Calculated properties

r²SCAN run on RuMg3O5 [Cmme] finished: volume = 10.5 Å³ per atom
r²SCAN run on BaBi2SnS6 [C2/c] finished: volume = 30.7 Å³ per atom
r²SCAN+rVV10 run on TiNi3Te5 [P2_1/m] finished: volume = 23.3 Å³ per atom
r²SCAN run on Fe6Mn [P-6m2] finished: volume = 12.4 Å³ per atom
r²SCAN+rVV10 run on Ta2WO7 [P21/c] finished: volume = 11.7 Å³ per atom
r²SCAN+rVV10 run on Sn3SiO5 [Pmc2_1] finished: volume = 15.2 Å³ per atom
r²SCAN+U+rVV10 run on Re2Cu3O10 [P-1] finished: volume = 13.9 Å³ per atom
r²SCAN run on SnBi2O6 [P312] finished: volume = 14.4 Å³ per atom
r²SCAN+rVV10 run on WZrSe4 [Pmmn] finished: volume = 22.8 Å³ per atom
r²SCAN+rVV10 run on Bi2O(SO4) [I41/a] finished: volume = 17.2 Å³ per atom
r²SCAN+rVV10 run on SnSb2Se3S [P21/m] finished: volume = 27.1 Å³ per atom
r²SCAN+rVV10 run on Au3Mn2Sb3 [C2/m] finished: volume = 21.0 Å³ per atom
rev-vdW-DF2 run on Ga2V3S6 [R32] finished: volume = 18.2 Å³ per atom
r²SCAN run on Na2NiCoO4 [P2/c] finished: volume = 9.5 Å³ per atom
r²SCAN run on ScLaSr3N4 [P-1] finished: volume = 19.5 Å³ per atom
r²SCAN+rVV10 run on BiAg2IO6 [R3] finished: volume = 13.7 Å³ per atom
r²SCAN+rVV10 run on AlPO4 [P4_2/m] finished: volume = 11.9 Å³ per atom; vs experiment: AlPO4 (P3221): volume = 12.88 Å³/atom (298 K, diffraction)
r²SCAN run on Fe2BaTeO6 [Cmc2_1] finished: volume = 13.6 Å³ per atom
GGA-PBEsol run on Nb5As4 [I4/m] finished: volume = 18.2 Å³ per atom
r²SCAN+U+rVV10 run on Mo2NiO7 [P-1] finished: volume = 14.4 Å³ per atom
r²SCAN run on Zn2Cu3O5 [P2] finished: volume = 11.2 Å³ per atom
r²SCAN run on Hf5B2 [C2/c] finished: volume = 17.3 Å³ per atom
r²SCAN run on AgCaTe2 [C2/m] finished: volume = 31.6 Å³ per atom
r²SCAN+rVV10 run on W2AcAs5 [P-1], spin polarisation off finished: volume = 21.8 Å³ per atom
r²SCAN+U+rVV10 run on Ni2CuO4 [P-1] finished: volume = 10.0 Å³ per atom
r²SCAN run on LiCuMn3Se4 [P-43m] finished: volume = 22.6 Å³ per atom
r²SCAN run on MnCoSrN2 [Cmcm] finished: volume = 13.1 Å³ per atom
r²SCAN+rVV10 run on ZrSnSiO6 [Cm] finished: volume = 11.5 Å³ per atom
r²SCAN run on FeAlGe2 [P4/nmm] finished: volume = 16.2 Å³ per atom
r²SCAN+rVV10 run on In4As2Se3 [P2_1] finished: volume = 28.7 Å³ per atom
r²SCAN+rVV10 run on Al2Co5Te3 [P6_3mc] finished: volume = 16.8 Å³ per atom
r²SCAN+rVV10 run on MgV2O6 [C2/m] finished: volume = 10.8 Å³ per atom; vs experiment: volume = 11.28 Å³/atom (diffraction)